With PBEsol, we obtain for Pd3NiSi8 (Pmmm) a heat of formation of -0.32 eV/atom.
Calculations on hexagonal delafossite ScCuO2 (under biaxial strain of +2.4% in the (10-10) plane, other dimensions fixed) with PET-OMat-S+D3(BJ) (machine-learned potential) yield a lowest optical phonon frequency at Γ (imaginary shown as negative) of 54.63 cm-1.
Calculations on B2 TiRu (Pm-3m) (+2% uniaxial strain along [001]) with SevenNet-l3i5 (machine-learned potential) yield an average volume per atom of 14.8 Å3/atom. Measurements on unstrained TiRu (Pm-3m) find a volume of 14.42 Å³/atom (diffraction).
With WC, we obtain for ZrGe2N4 (R3m) (uniaxially strained by -1.5% along [0001]) an electron band mass of 0.16 m₀.